Sc$_2$GaAlO$_6$ (No. 8), -1.5% uniaxial strain along [100]
functional: DFT-PBEsol
remark: doubtful
hole mass (harmonic mean over directions): 3.572 m_e

ordered Mg$_{0.5}$Zn$_{0.5}$O (No. 156), +3% biaxial strain in the (0001) plane
functional: DFT-PBEsol
calculated smallest direct gap: 1.582 eV
expt.: Mg0.5Zn0.5O (alloy, P63mc): band gap = 4.5 eV (film)

Nd$_2$CuO$_4$ (No. 139), +0.75% biaxial strain in the (001) plane
functional: DFT-PBEsol
strain normal to the (001) plane: -0.444 %

TiSiO$_4$ (No. 44), at 7.5 GPa
functional: DFT-r2SCAN
lattice constant a: 5.476 Å
lattice constant b: 7.700 Å
lattice constant c: 9.186 Å
density: 2.400 g/cm³
mean distance to the nearest neighbour: 1.644 Å
mean distance from the Ti site to its 4 nearest neighbours: 1.796 Å

ZrSiC$_2$ (No. 8), -3% uniaxial strain along [001]
functional: DFT-PBE
calculated smallest direct gap: 0.156 eV

Li$_2$CaSiO$_4$ (No. 152)
functional: DFT-PBEsol
density: 2.857 g/cm³
mean distance to the nearest neighbour: 1.801 Å
lattice constant a: 4.932 Å
lattice constant c: 12.09 Å
mean distance from the Ca site to its 10 nearest neighbours: 2.583 Å

NbWMo$_2$S$_5$Se$_3$, isolated sheet
functional: vdW-DF-cx
density of states within about 0.2 eV of the Fermi level: 0.348 states/eV per atom

In3PAs2 (Pmm2), +2% biaxial strain in the (001) plane, other dimensions held
functional: DFT-r2SCAN
remark: without LO-TO splitting
highest zone-center phonon: 305 cm⁻¹

MoN (No. 194), -0.8% biaxial strain in the (10-10) plane
functional: DFT-PBE
volume: 10.0 Å³ per atom
expt.: unstrained MoN (P63mc): volume = 10.01 Å³/atom (diffraction)

Bi2InGaO6 (R3)
functional: revTPSS
calculated smallest direct gap: 1.690 eV

AsSbSTe$_2$, isolated sheet, +1.6% biaxial strain in its plane
functional: DFT-PBE
energy relative to the unstrained cell: 3.851 meV/atom
mean in-plane stress, positive in tension: 1.327 N/m

MoCr$_3$O$_8$ (No. 10), -1.6% uniaxial strain along [001]
functional: PET-OMat-S (machine-learned potential)
energy relative to the unstrained cell: 0.883 meV/atom
uniaxial stress, positive in tension: -1.734 GPa

ZrPtSb2Cl2 (P2/m), on the lattice of ZrPtAs2Cl2
functional: DFT-PBE
remark: doubtful
density of states within about 0.2 eV of the Fermi level: 0.278 states/eV per atom

Mn$_3$Fe$_3$GaBi (No. 187), -3% uniaxial strain along [0001], other dimensions held
functional: AM05
magnetic moment: 1.44 μB per atom

SnPbSi$_2$O$_8$ (No. 44), at 5 GPa
functional: DFT-PBE
calculated smallest direct gap: 1.546 eV

GeSi5C6 (P3m1)
functional: r2SCAN+SOC
calculated band gap: 2.10 eV

MgCd2HgS4 (P1), P1 order with 67% unlike pairs
functional: PBE+D3(BJ)
remark: doubtful: it includes the strain energy of another functional's geometry
formation energy: -0.79 eV per atom

Pb$_2$TiSnO$_6$ (No. 87)
functional: DFT-r2SCAN
electron effective mass: 0.38 electron masses

Hf2Zr2C3N (R-3m)
functional: PET-OMat-S (machine-learned potential)
formation energy: -1.21 eV per atom

V$_2$O$_2$ClBr, isolated sheet
functional: DFT-PBEsol
remark: doubtful
work function: 5.01 eV

ZrTaGe2 (Pmmm)
functional: PET-MAD-S 1.6 (machine-learned potential)
bulk modulus: 130 GPa

YLuSe2F2 (R-3m, No. 166), (0001) biaxial strain, ε = -0.8%
functional: DFT-PBE
static dielectric constant: 16.2

Ni$_2$TiO$_4$ (No. 227)
functional: PET-OMat-S (machine-learned potential)
longitudinal speed of sound in a polycrystal: 7.372 km/s
transverse speed of sound in a polycrystal: 3.820 km/s
elastic Debye temperature: 578.9 K

AlN (Fm-3m)
functional: DFT-PBE
Poisson's ratio (Hill average): 0.168
longitudinal speed of sound in a polycrystal: 11.55 km/s
transverse speed of sound in a polycrystal: 7.298 km/s
elastic Debye temperature: 1175 K
expt.: AlN (P63mc): Poisson's ratio = 0.25 (ceramic, 298 K), longitudinal speed of sound = 10400 m/s (single crystal, thickness extensional mode), transverse speed of sound = 6.4 km/s (from the single-crystal elastic constants), Debye temperature = 966 K (single crystal, from elastic constants, average of measured single-crystal elastic constants)

brookite TiO$_2$
functional: GFN1-xTB (tight binding)
hole mass (harmonic mean over directions): 2.783 m_e
expt.: TiO2 (anatase, I41/amd): hole mass = 0.8 m_e (298 K)

SnGeSSe (No. 6), +3% biaxial strain in the (001) plane, other dimensions held
functional: HSE06@PBE
calculated band gap: 1.50 eV

wurtzite AlAs
functional: DFT-HSE06
calculated smallest direct gap: 2.528 eV
expt.: AlAs (zincblende, F-43m): smallest direct gap = 3.14 eV (300 K, transmission)

SrLa (No. 65)
functional: DFT-PBEsol
density of states within about 0.2 eV of the Fermi level: 1.637 states/eV per atom
mean Fermi velocity: 2.392 10⁵ m/s

CuZr (No. 8)
functional: DFT-PBE
lattice constant a: 6.526 Å
lattice constant b: 8.285 Å
lattice constant c: 5.369 Å
density: 7.308 g/cm³
mean distance to the nearest neighbour: 2.654 Å
β of the conventional cell: 104.3 °
expt.: CuZr (amorphous): density = 7.3 g/cm³ (metallic glass)

Ge2SbAlSe5 (P3m1)
functional: MS2
calculated smallest direct gap: 0.608 eV

TiMg (No. 123)
functional: DFT (LDA)
density of states within about 0.2 eV of the Fermi level: 1.480 states/eV per atom
mean Fermi velocity: 2.794 10⁵ m/s
largest spin moment on one atom: 0.000 μB

PbSiC$_2$ (No. 186)
functional: DFT (LDA)
calculated band gap: 1.37 eV